First-principles data

Formula & Space group & Case & Theory & Remark & Result & expt. \\
\hline
L12 AgPd3 & - & -1.5% (001) biaxial strain & MACE-MPA-0 (machine-learned potential) & - & energy relative to the unstrained cell 2.794 meV/atom; mean in-plane stress, positive in tension -1.959 GPa & - \\
wurtzite MgTe & P63mc & at 1 GPa & sX-LDA & - & calculated band gap 3.18 eV & MgTe (β, wurtzite, P63mc) at ambient pressure: band gap 3.49 eV (direct) \\
BaLaZn2In2 & P-3m1 & - & HSE06 hybrid DFT & - & transverse speed of sound in a polycrystal 2.128 km/s; elastic Debye temperature 228.3 K & - \\
Rh5W3 & Amm2 & under 1.5 GPa & r2SCAN meta-GGA & - & calculated band gap 0.00 eV & - \\
ZrHfSi & Ima2 & - & r2SCAN meta-GGA & - & density of states within about 0.2 eV of the Fermi level 0.403 states/eV per atom & - \\
In5AlAs2Sb4 & P3m1 & +2% biaxial strain in the (0001) plane & B3PW91 & - & calculated smallest direct gap 0.424 eV & - \\
IrMnTiHf & P4mm & - & HSE06 hybrid DFT & - & lowest optical phonon at the zone centre (negative if imaginary) 125.5 cm⁻¹ & - \\
SnSe2 & I4/mmm & - & optB88-vdW & - & volume 25.3 Å³/atom & SnSe2 (P-3m1): volume 25.74 Å³/atom (diffraction) \\
PbSrSO6 & P312 & - & HISS+SOC & - & calculated smallest direct gap 4.365 eV; shear modulus (Hill average) 50.18 GPa; Young's modulus (Hill average) 131.5 GPa; elastic constant C11 262.4 GPa; elastic constant C12 148.7 GPa; elastic constant C13 52.55 GPa & - \\
chalcopyrite MgGeAs2 & - & - & Hartree-Fock & - & volume 25.5 Å³/atom & - \\
Mn2BaSb2 & I4/mmm & ε_[100] = +3%, uniaxial & DFT (PBEsol) & not the ground state & net moment 1.44 μB/atom & - \\
TiGa2Al2O8 & C2/m & - & r2SCAN+rVV10 & - & energy of mixing from Ga4TiO8 and Al4TiO8 in the C2/m structure 7.159 meV/atom & - \\